Computed values

| Formula | Space group | System | Theory | Remark | Result | observed |
|---|---|---|---|---|---|---|
| BaPd2As2 | P4/mmm | - | PBEsol | without LO-TO splitting | top zone-centre optical mode 221 1/cm | - |
| ordered MgBr₀.₅I₁.₅ | Pm | +1.5% strain applied along the [010] axis | HSE06+D3 | - | wavenumber of the lowest-lying optical phonon at the Brillouin zone centre (negative if imaginary) 62.96 1/cm | - |
| barium aluminum tungsten oxide Ba₃Al₂WO₉ | P-3m1 | - | PET-OMat-S+D3(BJ) (machine-learned potential) | without LO-TO splitting | top zone-centre optical mode 748 1/cm | - |
| ordered Mg₀.₂₅Cd₀.₂₅Zn₀.₅Te₀.₂₅Se₀.₇₅ | Cm | +0.75% shear, axes [010] and [001] | LDA | - | computed direct gap E_g,dir 1.031 eV | - |
| ordered In₀.₅Al₀.₂₅Ga₀.₂₅P₀.₂₅As₀.₇₅ | Cm | - | HSE06 | - | wavenumber of the lowest-lying optical phonon at the Brillouin zone centre (negative if imaginary) 72.95 1/cm | - |
| potassium lithium zinc sulfide KLiZnS₂ | I-4m2 | - | r2SCAN | - | atomic volume 20 A^3/atom | - |
| 1T-NbSe2 | P-3m1 | - | vdW-DF-cx | - | wavenumber of the lowest-lying optical phonon at the Brillouin zone centre (negative if imaginary) 149.7 1/cm | - |
| potassium strontium rhodium hydride KSrRhH₆ | F-43m | biaxial ε_∥ = +2%, (110) plane | PBEsol | - | atomic volume 13 A^3/atom | - |
| calcium indium nitride Ca₃InN | Pm-3m | - | SevenNet-l3i5 (machine-learned potential) | - | wavenumber of the lowest-lying optical phonon at the Brillouin zone centre (negative if imaginary) 98.95 1/cm | - |
| potassium silver tin fluoride KAgSnF₆ | P312 | - | SevenNet-0+D3(BJ) (machine-learned potential) | - | formation energy from the elements -2.3 eV atom⁻¹ | - |
| Cd₂MgS₂Te | I-4m2 | - | r2SCAN | without LO-TO splitting | top zone-centre optical mode 329 1/cm | - |
| Sc-Au-Al compound Sc₂AuAl₃ | Pmm2 | - | AM05 | doubtful: it includes the strain energy of another functional's geometry | formation energy from the elements -0.6 eV atom⁻¹ | - |
| Au-Sn-In compound Au₄SnIn | Cmmm | - | HSE06 | - | computed bandgap energy 0.0 eV | - |
| WNbMo4 | P-3m1 | - | optB86b-vdW | - | average DOS within approximately ±0.2 eV of the Fermi level 0.532 states/eV per atom | - |
| palladium platinum selenide Pd₂PtSe₆ | R-3 | - | r2SCAN | - | average DOS within approximately ±0.4 eV of the Fermi level 0.346 states/eV per atom | - |
| In-Sn compound In₂Sn | C2/m | - | SOGGA11 | - | computed bandgap energy 0.0 eV | - |
| barium niobium oxide Ba₄Nb₂O₉ | P6₃/m | - | r2SCAN+D3(BJ) | - | wavenumber of the lowest-lying optical phonon at the Brillouin zone centre (negative if imaginary) 40.58 1/cm; direction-averaged optical dielectric constant 3.780; orientationally averaged refractive index in the long-wavelength limit 1.944; extraordinary minus ordinary refractive index -0.110 | - |
| AsPO₄ | Cmcm | - | DD-r2SCANH | - | computed direct gap E_g,dir 7.170 eV | - |
| cesium barium fluoride CsBaF₃ | R3c | - | optB88-vdW | - | computed bandgap energy 5.7 eV | - |
| rock-salt aluminum nitride | - | biaxial ε_∥ = -1.2%, (001) plane | r2SCAN | - | wavenumber of the lowest-lying optical phonon at the Brillouin zone centre (negative if imaginary) 426.5 1/cm; lattice thermal conductivity (κ_xx + κ_yy + κ_zz)/3 at 300 K 91.00 W m-1 K-1; lattice thermal conductivity perpendicular to the c axis at 300 K 93.43 W m-1 K-1; lattice thermal conductivity in the c direction at 300 K 86.12 W m-1 K-1; average κ_L at 300 K (isotopically pure) 91.07 W m-1 K-1 | unstrained AlN (P63mc): thermal conductivity = 285 W/(m K) (295 K), thermal conductivity = 180 W/(m K) (substrate ceramic), thermal conductivity = 250 W/(m K) (ceramic) |
| ordered TiTa₀.₅Nb₁.₅ | P3m1 | lattice fixed to that of Ti₂TaW₃ | r2SCAN | - | average DOS within approximately ±0.2 eV of the Fermi level 1.235 states/eV per atom; direction-averaged Drude plasma frequency 5.276 eV; intraband plasma frequency ω_p (E ∥ ab) 4.681 eV; Drude plasma energy ħω_p along the c axis 6.299 eV; orientation-averaged ρλ product 7.206 10⁻¹⁶ Ω m²; ρλ figure of merit for basal-plane transport 8.651 10⁻¹⁶ Ω m² | - |
| ordered In₀.₅Ga₀.₅As₀.₂₅P₀.₅Sb₀.₂₅ | P2 | under 1.5 GPa | SevenNet-l3i5 (machine-learned potential) | - | wavenumber of the lowest-lying optical phonon at the Brillouin zone centre (negative if imaginary) 62.29 1/cm | - |
| magnesium hexafluorotitanate | R-3 | - | HSE06 | without LO-TO splitting | top zone-centre optical mode 683 1/cm | - |
| Ni-Al compound NiAl₅ | P-3m1 | - | PET-OMat-S (machine-learned potential) | without LO-TO splitting | top zone-centre optical mode 331 1/cm | - |
| half-Heusler NaCdAs | - | - | HSE06 | - | computed bandgap energy 0.3 eV | - |
| RuPb2 | I4/mcm | - | r2SCAN | - | a-axis lattice constant 6.642 angstrom; c lattice constant 5.931 angstrom; ρ 13.09 g/cm^3; mean nearest-neighbour distance 2.886 angstrom; d_min(Ru–first shell) 2.886 angstrom; maximum first-shell Ru–neighbour separation r_max 2.966 angstrom | - |
| CoIr3Sb4Te4 | R3 | -1.2% biaxial strain in the (0001) plane | HSE06 | without LO-TO splitting | top zone-centre optical mode 255 1/cm | - |
| ordered In₀.₂Al₀.₈As₀.₈Sb₀.₂ | R3m | - | r2SCAN | - | computed bandgap energy 1.1 eV | - |
| Ca-Pd compound CaPd₇ | Fm-3m | - | GFN1-xTB (tight binding) | without LO-TO splitting | top zone-centre optical mode 305 1/cm | - |
| CuGePTe | R3m | - | SevenNet-0 (machine-learned potential) | - | arithmetic mean of the Voigt and Reuss shear moduli 5.92 GPa; Young's modulus (Voigt–Reuss–Hill average) 17.17 GPa; C11 68.88 GPa; C12 61.41 GPa; C13 51.04 GPa; C33 70.27 GPa | - |
| ordered Cd₀.₃₇₅Zn₀.₆₂₅S₀.₇₅Se₀.₂₅ | P3m1 | - | PBEsol | doubtful | direction-averaged optical dielectric constant 6.673; orientationally averaged refractive index in the long-wavelength limit 2.583 | - |
| Ba₅OSe₄ | Immm | - | HSE06 | - | computed direct gap E_g,dir 2.893 eV | - |